Computed values

Formula & Space group & System & measured & Functional & Remark & Result \\
\hline
B2 AlSc & Pm$\bar{3}$m & - & - & DFT (r2SCAN) & - & bulk modulus 82 GPa \\
NaNbO3 & R3c & (11-20) surface, 11.0 Å film & - & DFT-PBE & doubtful: it includes the strain energy of another functional's geometry & surface energy 0.8 J/m2 \\
lutetium nickel borocarbide & I4/mmm & (100) surface plane, film thickness 5.1 Å & - & DFT-PBEsol & - & surface energy 2.6 J/m2 \\
ordered Si$_{0.75}$Ge$_{0.25}$ & P$\bar{4}$m2 & - & - & DFT-PBEsol & - & volume 21 Å³/atom \\
AlRu$_2$Nb & Fm$\bar{3}$m & (110) surface plane, film thickness 4.3 Å & - & DFT (LDA) & - & surface energy 2.8 J/m2 \\
pyrite-type palladium diselenide & - & (010) surface plane, film thickness 9.4 Å & - & DFT (r2SCAN) & doubtful: it includes the strain energy of another functional's geometry & surface energy 0.1 J/m2 \\
mercury selenide & - & (110) film, around 9 Å in thickness & - & DFT-PBEsol & - & electron affinity 4.8 eV \\
Pb2PF & R-3m & (11-20) surface, 8.3 Å film & - & DFT (r2SCAN) & - & ionization energy 4.2 eV \\
ordered PbS$_{0.8}$Se$_{0.2}$ & C2/m & (100) surface plane, film thickness 6.2 Å & - & revTPSS & doubtful: it includes the strain energy of another functional's geometry & surface energy 0.5 J/m2 \\
Ge2PBr & - & neutral P-on-Br antisite in a sheet, under +2% of biaxial strain in its plane, 32-atom cell & - & DFT-PBEsol & - & computed widest gap near the Fermi level 0.610 eV; computed gap between filled and empty levels 0.610 eV \\
TiTaGe2Si2 & C2 & - & - & DFT-PBEsol & - & density of states within about 0.2 eV of the Fermi level 0.291 states/eV per atom \\
ordered Si$_{0.5}$Sn$_{0.5}$ & R$\bar{3}$m & (11$\bar{2}$0) surface plane, 6.4 Å slab, dangling bonds saturated with H & - & DFT-PBE & - & electron affinity 3.6 eV \\
copper(II) selenide & P4/nmm & sheet, layer number N = 1 & - & PBE+D3(BJ) & - & mean distance to the nearest neighbour 2.438 Å; height between the outermost atoms 3.270 Å; lattice constant a 3.617 Å \\
Sn$_3$S$_5$Se & P3m1 & substitutional arsenic on the sulfur site (As$_{S}$) (site 5 of 5), substitution level 1/20 & - & PET-OMat-S+D3(BJ) (machine-learned potential) & - & substitution energy 1.8 eV \\
PbSiGe$_2$ & R3m & - & - & DFT-PBEsol & - & density of states within about 0.4 eV of the Fermi level 0.163 states/eV per atom \\
ordered Hf$_{0.5}$Ti$_{0.5}$N & P4/nmm & (100) surface plane, film thickness 9.4 Å & - & DFT-PBE & - & work function 3.5 eV \\
AuPdSn2 & P-3m1 & (11-20) surface, 4.2 Å film & - & DFT-PBEsol & - & work function 4.4 eV \\
ordered HgS$_{0.5}$Se$_{0.5}$ & P3m1 & (11$\bar{2}$0) surface plane, film thickness 4.3 Å & - & DFT (LDA) & - & ionization energy 5.7 eV \\
CuAuSb$_2$ & P$\bar{3}$m1 & substitutional platinum on the copper site (Pt$_{Cu}$), substitution level 1/9 & - & DFT-PBEsol & - & substitution energy -0.9 eV \\
hafnium carbide & P6$_3$/mmc & (0001) surface plane, film thickness 4.6 Å & - & DFT-PBEsol & - & ionization energy 4.0 eV \\
Nb$_2$Si$_3$C$_5$ & Cm & neutral silicon vacancy (V$_{Si}$) (site 2 of 2), 30-atom supercell, elemental reference states & - & DFT (LDA) & doubtful: it includes the strain energy of another functional's geometry & formation energy 2.2 eV \\
SnMg$_2$GeN$_4$ & Pc & - & - & PET-OMat-S (machine-learned potential) & - & shear modulus (Hill average) 72.53 GPa; Young's modulus (Hill average) 183.1 GPa; highest zone-centre vibration of the computed cell 689.0 cm⁻¹; Poisson's ratio (Hill average) 0.262; longitudinal speed of sound in a polycrystal 6.951 km/s; transverse speed of sound in a polycrystal 3.948 km/s \\
boron nitride & F$\bar{4}$3m & substitutional silicon on the nitrogen site (Si$_{N}$), substitution level 1/27 & - & DFT-PBEsol & doubtful: the moment doesn't fit the electron count, so bands are partly filled on this k-mesh & net spin moment of the cell 0.778 μB; largest spin moment on one atom 0.149 μB \\
Ga5P3NAs & Cm & - & - & PBE+D3(BJ) & doubtful: it includes the strain energy of another functional's geometry & formation energy -0.3 eV/atom \\
W$_2$Nb$_2$Se$_7$Te & Cm & - & - & r2SCAN+rVV10 & doubtful: it includes the strain energy of another functional's geometry & formation energy -0.7 eV/atom \\
GaIn$_5$P$_5$Sb & P3m1 & - & - & DFT-PBE & - & shear modulus (Hill average) 29.21 GPa; Young's modulus (Hill average) 74.49 GPa; elastic constant C11 98.84 GPa; elastic constant C12 34.39 GPa; elastic constant C13 29.69 GPa \\
ordered Ga$_{0.5}$Al$_{0.5}$N & R$\bar{3}$m & substitutional carbon on the nitrogen site (C$_{N}$), C doping level: 12.5% & - & DFT-PBE & - & lattice constant a 2.970 Å; lattice constant c 14.54 Å; mean distance from the doped site to its 6 nearest neighbours 2.097 Å; change in volume per atom 1.847 % \\
ordered Cd$_{0.8}$Zn$_{0.2}$Te & Cm & neutral cadmium vacancy (V$_{Cd}$) (site 4 of 4), 30-atom supercell, elemental reference states & - & PET-OMAD-S (machine-learned potential) & - & formation energy 2.3 eV \\
iron(II) oxide & P4$_2$/mmc & - & FeO (Fm-3m): ordered moment = 4.03 μB (for Fe, for the composition Fe₀.₉₉O, at 8 K, by neutron diffraction, on a powder) & DFT (r2SCAN) & not the ground state & density of states at the Fermi level 0.505 states/eV per atom; mean Fermi velocity 2.542 10⁵ m/s; spin polarisation near the Fermi level -66.37 %; largest spin moment on one atom 3.303 μB \\
HfSSe & - & sheet & - & DFT-PBEsol & - & computed band gap 0.5 eV \\
Bh-ordered PtCo & - & - & PtCo (P4/mmm): ordered moment = 1.7 μB (powder, for Co, neutron diffraction) & DFT-PBEsol & - & density of states within about 0.2 eV of the Fermi level 0.971 states/eV per atom; mean Fermi velocity 3.762 10⁵ m/s; spin polarisation near the Fermi level -62.38 %; largest spin moment on one atom 1.928 μB \\
ScAlO3 & R-3 & - & ScAlO3 (perovskite, Pnma): shear modulus = 140 GPa (isotropic aggregate value) & SevenNet-l3i5 (machine-learned potential) & - & shear modulus (Hill average) 90.38 GPa; Young's modulus (Hill average) 234.4 GPa; elastic constant C11 336.4 GPa; elastic constant C12 158.7 GPa; elastic constant C13 110.2 GPa; elastic constant C33 306.3 GPa \\